Computed values

Crystal, Symmetry, System, experimental value, Method, Remark, Result
L10 MnGa, No. 123, "neutral manganese vacancy defect, 32-atom cell", -, PBEsol, -, density of states within about 0.4 eV of the Fermi level 0.547 states/eV per atom; spin polarisation near the Fermi level -26.36 %; net spin moment of the cell 36.51 μB; largest spin moment on one atom 2.550 μB
YSc, P-6m2, "(11-20) surface, 6.9 Å film", -, PET-OMAD-S (machine-learned potential), -, surface energy 1.06 J/m²
hexagonal lanthanum oxysulfide, -, -, "formation enthalpy -1724 kJ/mol (powder, average of compiled experimental values)", r2SCAN, doubtful: it includes the strain energy of another functional's geometry, energy of formation -3.52 eV per atom
h-zirconium ruthenium phosphide, -, -, -, PBE, doubtful: it includes the strain energy of another functional's geometry, energy of formation -1.12 eV per atom
AuCuFe2Bi2, -, "(001)-oriented film, about 8 Å thick, with Sb for the outermost Bi", -, PBE, -, net moment 0.98 μB per atom
LiTi3S6, No. 164, "neutral titanium on the lithium site, 40-atom cell, from the pure elements", -, PBE+D3(BJ), -, defect formation energy 0.29 eV
RuCo4, C2/m, "(001) surface, 15.8 Å film", -, r2SCAN, doubtful: it includes the strain energy of another functional's geometry, surface energy 2.75 J/m²
YNi2, Fd-3m, -, -, revPBE, -, density of states within about 0.4 eV of the Fermi level 0.714 states/eV per atom